Computed values

Ta [Im-3m], (001) surface, 13.1 Å film | GGA-PBE | vacuum work function: 3.81 eV; vs expt.: work function 4.15 eV (single crystal, (001) face)
TaN [P-62m], (10-10) surface, 12.0 Å film | GGA-PBE | vacuum work function: 3.88 eV; vs expt.: TaN (phase not stated): work function 4.3 eV (film, approximate, gate metal)
tetragonal N2 Ti1 V1(110) surface [P4/mmm, no. 123], 8.3 Å film | GGA-PBEsol | vacuum work function: 3.31 eV
monoclinic Mo1 Re1 Se4 [Cm, no. 8], freestanding sheet, 1 layer | rev-vdW-DF2 | vacuum work function: 4.60 eV
CaF2-type CoSi₂(110) surface, 9.4 Å film | DFT-LDA | vacuum work function: 5.09 eV; vs expt.: CoSi2 (Fm-3m): work function 4.55 eV (polycrystal)
NiAs-type NiBi(101̄0) surface, 3.6 Å film | GGA-PBEsol | vacuum work function: 4.59 eV
O3-LiMoO₂(112̄0) surface, 6.9 Å film | GGA-PBEsol | vacuum work function: 3.47 eV
tetragonal Cr1 Nb1 P2 W2(110) surface [P4mm, no. 99], 9.0 Å film | GGA-PBE (remark: doubtful) | vacuum work function: 4.67 eV
tetragonal Co1 Ge1 Pd1(100) surface [P4/nmm, no. 129], 7.1 Å film | GGA-PBEsol | vacuum work function: 4.71 eV
Al2 Co1 Ni1, slab model of the (110) surface, about 8 Å thick, with Fe for the outermost Al | GGA-PBEsol | vacuum work function: 4.95 eV
FeB-type TiSi(001) surface [Pnma, no. 62], 12.5 Å film | r²SCAN | vacuum work function: 4.11 eV
monoclinic Co2 Ir1 Ni1(100) surface [P2₁/m, no. 11], 15.4 Å film | GGA-PBE | vacuum work function: 4.69 eV
half-Heusler TaFeSb(110) surface, 10.5 Å film | SCAN (remark: doubtful) | vacuum work function: 4.23 eV
hexagonal close-packed Ir(112̄0) surface, 8.3 Å film | GGA-PBE | vacuum work function: 5.03 eV; vs expt.: Ir (fcc (A1), Fm-3m): work function 5.4 eV
monoclinic Cu1 I1 Te2(100) surface [P2₁/c, no. 14], 7.9 Å film | TPSS | vacuum work function: 4.73 eV
rhombohedral C [R3̄m, no. 166], freestanding sheet, 2 layers | rVV10 | vacuum work function: 4.30 eV; vs expt.: C (graphene, P63/mmc): work function 4.34 eV (monolayer, film)
monoclinic Ge2 Nb1 Si2 Ti1(100) surface [C2, no. 5], 6.5 Å film | GGA-PBE | vacuum work function: 4.26 eV
Ir3 Sc1, slab model of the (111) surface, about 9 Å thick | rev-vdW-DF2 | vacuum work function: 4.89 eV
ScInN2 [C2/m], (010) surface, 4.9 Å film | GGA-PBE | vacuum work function: 4.09 eV
Sn3GeTe4Se4, sheet | GGA-PBE (remark: doubtful) | vacuum work function: 4.93 eV
ZrSnSe4, neutral Se vacancy (next to 2 Sn and 1 Zr) in a sheet, 36-atom cell | GGA-PBE | vacuum work function: 5.50 eV
Cu1 Sc1 Si1, slab model of the (101̄0) surface, about 11 Å thick (on the ordered crystal's own axes), with Cd for the outermost Sc | GGA-PBE | vacuum work function: 4.19 eV
Au1 Ga1 Zn1, slab model of the (101̄0) surface, about 12 Å thick (on the ordered crystal's own axes), with Cu for the outermost Au | vdW-DF2 | vacuum work function: 4.36 eV
monoclinic ordered Ta₀.₅Nb₀.₅Al₃(010) surface [C2/m, no. 12], 7.7 Å film | r²SCAN | vacuum work function: 4.38 eV